Calculated properties

compound & symmetry & case & theory & remark & result & expt. \\
\hline
orthorhombic ordered Ga$_{0.8}$Al$_{0.2}$As$_{0.8}$Sb$_{0.2}$ & Imm2 & under uniaxial strain of -2.4% in the [001] direction & GFN1-xTB (tight binding) & - & volume 24.4 Å³ per atom & - \\
trigonal In$_{6}$PAs$_{5}$ & P3m1 & - & GFN1-xTB (tight binding) & without LO-TO splitting & ω$_{max}$(Γ) 335 cm⁻¹ & - \\
cristobalite-type BAsO$_{4}$ & - & under biaxial strain of -0.75% in the (110) plane & PET-OMat-S (machine-learned potential) & - & volume 11.9 Å³ per atom & unstrained BAsO4 (I-4): volume 11.26 Å³/atom (diffraction) \\
tetragonal Li$_{3}$PS$_{4}$ & I$\bar{4}$2m & under biaxial strain of +0.75% in the (110) plane & MACE-MPA-0 (machine-learned potential) & - & strain energy per atom 0.320 meV per atom; avg. in-plane stress (+ = tension) 0.344 GPa & - \\
HfSe$_{2}$ (hafnium selenide) & - & isolated sheet & SCAN & - & ionization energy 5.89 eV & - \\
TaIrO4 & Cmmm & - & CHGNet 0.3.0 (machine-learned potential) & - & volume 11.6 Å³ per atom & - \\
cubic Ta-Ga-Pb compound Ta$_{6}$GaPb & Pm$\bar{3}$ & - & GGA-PBEsol & - & volume 17.9 Å³ per atom & - \\
orthorhombic ordered Hf$_{0.5}$Zr$_{0.25}$Ti$_{0.25}$N & Pmm2 & - & PET-MAD-S 1.6 (machine-learned potential) & without LO-TO splitting & ω$_{max}$(Γ) 574 cm⁻¹ & - \\
In2Ag4Cl5Br & P3m1 & +2% biaxial strain in the (10-10) plane & GGA-PBE & - & volume 32.8 Å³ per atom & - \\
MgSn$_{2}$O$_{3}$ (magnesium tin oxide) & - & isolated sheet, uniaxial Δa/a$_{0}$ = +2%, with a the shortest lattice vector & r²SCAN & - & electron affinity 2.44 eV & - \\
Mg6ZnO7 & R-3m & -2.25% biaxial strain in the (10-10) plane & PET-MAD-S 1.6 (machine-learned potential) & - & volume 9.0 Å³ per atom & - \\
InGaAlAs3 & Cm & +1% uniaxial strain along [001], other dimensions held & PBEsol+D3 & - & harmonic mean of the directional hole effective masses 0.101 m_e & - \\
TiSe2 & - & sheet & GGA-PBEsol & - & avg. NN distance r$_{NN}$ 2.534 Å; thickness between the outermost atoms 3.115 Å; lattice constant a 3.462 Å; average distance from the Ti site to its 6 nearest neighbors 2.534 Å & - \\
tetragonal Mn-Ru-Al compound MnRu$_{2}$Al & I4/mmm & under biaxial strain of -2% in the (001) plane & GGA-PBEsol & - & magnetic moment 0.00 μB/atom & - \\
Hg4TeSe3 & P-43m & - & GGA-PBEsol & - & lattice constant a 6.241 Å; density 7.973 g/cm³; avg. NN distance r$_{NN}$ 2.690 Å; minimum first-shell distance around Se 2.676 Å; maximum first-shell bond length around selenium 2.676 Å & - \\
Pb2ZrHfO6 & Fm-3m & - & GGA-PBEsol & - & formation energy -2.58 eV/atom & - \\
TiNbO4 & Cmmm & - & r²SCAN & doubtful: it includes the strain energy of another functional's geometry & formation energy -2.98 eV/atom & - \\
InGaAlSb3 & Imm2 & - & PET-OMat-S (machine-learned potential) & - & volume 32.2 Å³ per atom & - \\
AuBr & P42/ncm & +1.2% biaxial strain in the (001) plane & PBE+D3(BJ) & - & harmonic mean of the directional hole effective masses 0.675 m_e; strain energy per atom 0.569 meV per atom; avg. in-plane stress (+ = tension) 0.284 GPa & - \\
NbZrTi2O8 & Pmm2 & - & GGA-PBEsol & doubtful & electronic density of states near the Fermi level (within about 0.4 eV) 0.352 states/eV per atom; spin polarisation near the Fermi level 51.46 % & - \\
hexagonal WMo$_{2}$N$_{3}$ (tungsten molybdenum nitride) & P6$_{3}$/mmc & - & PET-OMat-S (machine-learned potential) & - & bulk modulus B 349 GPa & - \\
hexagonal ordered Si$_{0.5}$Ge$_{0.5}$ & P$\bar{6}$m2 & under biaxial strain of -1.5% in the (10$\bar{1}$0) plane & MACE-MPA-0 (machine-learned potential) & - & lowest ω$_{opt}$(Γ) (< 0 if imaginary) 91.41 cm⁻¹ & - \\
K4ZnP2 & R-3m & - & GGA-PBEsol & - & volume 33.3 Å³ per atom & volume 34.53 Å³/atom (diffraction) \\
CoIrGeSi & Pmm2 & - & GGA-PBE & - & formation energy -0.24 eV/atom & - \\
Li2VCoS4 & C2/m & - & GGA-PBEsol & - & magnetic moment 0.25 μB/atom & - \\
rhombohedral Bi$_{2}$FeAlO$_{6}$ (bismuth iron aluminum oxide) & R3 & under biaxial strain of +3% in the (0001) plane & DFT-LDA & not the ground state & maximum local spin moment 3.874 Bohr magnetons & - \\
tetragonal La-Rh-Li compound La$_{2}$Rh$_{2}$Li & P4/mbm & - & RPBE & - & lowest ω$_{opt}$(Γ) (< 0 if imaginary) 32.61 cm⁻¹ & - \\
tetragonal HgBa$_{2}$Ca$_{2}$Mn$_{3}$O$_{8}$ & P4/mmm & at the lattice parameters of HgBa$_{2}$Ca$_{2}$Cu$_{3}$O$_{8}$ & DFT-LDA & - & electronic density of states near the Fermi level (within about 0.4 eV) 0.341 states/eV per atom; spin polarisation near the Fermi level 0.74 %; maximum local spin moment 2.933 Bohr magnetons & - \\
Bi1 Ge1 Sb1 Te4 & - & sheet & GGA-PBE & doubtful & electron affinity 4.89 eV & - \\
tetragonal TiSiO$_{4}$ & P4$_{1}$22 & - & PBE+U & doubtful & harmonic mean of the directional hole effective masses 1.510 m_e & - \\
spinel ZnGa$_{2}$O$_{4}$ & - & - & revPBE & doubtful: it includes the strain energy of another functional's geometry & formation energy -1.60 eV/atom & - \\
rhombohedral Co-Ni-Cu compound CoNi$_{2}$Cu$_{2}$ & R3m & - & DFT-LDA & doubtful: it includes the strain energy of another functional's geometry & formation energy 0.04 eV/atom & - \\